Calculated properties

Crystal	Space group	System	Method	Atomic volume [Å3/atom]	lab value
S1 Se2 Te1 Zn4	Pm, monoclinic	(2+2) SL	DFT (PBEsol)	23	-
Ca1 O6 Re1 Sc1 Sr1	F-43m, cubic	(1+1) SL	SevenNet-l3i5 (machine-learned potential)	13	-
Zr2PdPtSi4 (zirconium palladium platinum silicide)	Pm, monoclinic	(2+2) SL	DFT (PBEsol)	15	-
intermetallic CoNiCu	P3m1, trigonal	-	EAM (force field)	11	-
ZrSnSe2S2	P3m1	2 + 2 superlattice	DFT-LDA	23	-
ordered SnS1.5Te0.5	C2, monoclinic	-	DFT (PBE)	34	-
TiMoGe2	P-6m2	-	DFT (PBE)	16	-
Al1 As1 Ga1 In1 P2	Pmm2, orthorhombic	(2+2) SL	MS2	23	-
Hf1 S1 Se1	P3m1, trigonal	-	PBE+D3(BJ)	23	-
intermetallic RhNiCu	Imm2, orthorhombic	-	DFT (PBE)	12	-
C1 N1 Nb1 Ta1	P3m1, trigonal	(4+4) SL	DFT (PBE)	11	-
intermetallic Fe3Ni	P4/mmm, tetragonal	-	DFT (PBEsol)	11	-
Al1 B1 N2	P3m1, trigonal	-	PET-OMAD-S (machine-learned potential)	8	-
Co2 Ge3 Ni2 Si1	Pm, monoclinic	(1+1) SL	DFT (PBE)	13	-
Li2ZnO2 (lithium zinc oxide)	P-3m1, trigonal	-	PET-OMat-S (machine-learned potential)	9	-
NbWSe2S2	P-6m2	2 + 2 superlattice	PBE+D3(BJ)	19	-
intermetallic RuPtIr2Co2	Pm, monoclinic	(1+1) SL	DFT-LDA	13	-
ordered Cd0.5Hg0.5Se	P3m1, trigonal	(1+1) SL	Stillinger-Weber (force field)	28	-
B4 Co1 Fe1 Pd1 Pt1	P1, triclinic	(2+2) SL	DFT-LDA	9	-
SrPtAs	P63/mmc	-	PET-OMAD-S (machine-learned potential)	23	-
KLaBi	Imm2	-	DFT (PBE)	39	-
C1 F1 La1 Y1	R-3m, rhombohedral	(2+2) SL	optB88-vdW	18	-
As2 Co1 Cu1 P2	P1, triclinic	(4+4) SL	DFT-LDA	15	-
ordered AlAs0.5P0.5	P-4m2, tetragonal	(2+2) SL	DFT (PBE)	22	-
Ce1 Cu2 P4 Y1 Zn2	Pc, monoclinic	(2+2) SL	PET-OMat-S (machine-learned potential)	18	-
As2 Ga3 In1 Sb2	Pm, monoclinic	-	PET-OMAD-S (machine-learned potential)	27	-
AuNiPdGe (gold nickel palladium germanide)	P3m1, trigonal	-	PET-OMat-S (machine-learned potential)	15	-
HfGeSi4C6	P3m1	2 + 2 superlattice	PET-OMat-S (machine-learned potential)	12	-
MoRe3	P-6m2	-	DFT (PBEsol)	15	-
Br1 Cl1 Pd1	P3m1, trigonal	(3+3) SL	vdW-DF-cx	22	-
rock-salt ZrN	Fm-3m	-	DFT (PBE)	12	volume 11.99 Å³/atom (diffraction)
Cl6 K2 Te1	Fm-3m, cubic	-	r2SCAN meta-GGA	29	volume 28.96 Å³/atom (diffraction)